Calculations on Au_Pd in PdAs2 in C2/c (1 in every 18 substituted) with DFT-LDA (remark: doubtful) yield a ΔE_sub of 0.72 eV.
With DFT (PBEsol), we obtain for In3AlGa2N6 in C2/m (remark: doubtful: it includes the strain energy of another functional's geometry) an alloy formation enthalpy from the R-3m parent compounds InAlN2 and InGaN2 of 3.811 meV per atom.
Calculations on InGa3PBiSb2 in Cm with DFT (PBE) yield a formation energy of -0.10 eV atom⁻¹.
With DFT (PBEsol), we obtain for SnGeO4 (010) in Cmmm (film 10.0 angstroms in thickness) (remark: doubtful: it includes the strain energy of another functional's geometry) a γ_surf of 1.18 J m-2.
With r2SCAN meta-GGA, we obtain for the (111) surface of Rb2PtI6 in Fm-3m (19.3 Å film) a calculated bandgap of 0.76 eV. In the lab, bulk Rb2PtI6 (Fm-3m) shows a band gap of 1.33 eV (powder).
With DFT (PBEsol), we obtain for AlNiCu (100) in I4mm (film 4.4 angstroms in thickness) (remark: doubtful: it includes the strain energy of another functional's geometry) a γ_surf of 2.19 J m-2.
With r2SCAN meta-GGA, we obtain for Zr2TaNbN4 in Pmm2 a lattice constant a of 3.065 Å, a b lattice parameter of 5.533 Å and a lattice parameter c of 5.332 Å.
Calculations on Zr substituting for Bi in Na3BiO4 in P2/c (1 in 4) with r2SCAN meta-GGA yield a total magnetization of the cell of 1 Bohr magnetons and a maximum atom-resolved spin moment of 0.397 Bohr magnetons.
Calculations on α-AlF3 in R-3c with SCAN yield a calculated maximum gap around the Fermi energy of 9.031 eV and a calculated energy gap between occupied and unoccupied states of 9.031 eV. In experiments on it, the band gap is 11.0 eV (approximate value).
With DFT (PBE), we obtain for GaZnPS (11-20) in R3m (film 5.7 angstroms in thickness) a calculated lowest direct bandgap of 1.276 eV.
With DFT (PBE), we obtain for a nanosheet of Ga4Te2SeS in Pm (2-layer-thick film) (remark: doubtful) an EA of 4.25 eV.
Calculations on A15 Nb3Al in Pm-3n with r2SCAN meta-GGA yield a density of states within about 0.4 eV of the Fermi energy of 1.203 states/eV per atom.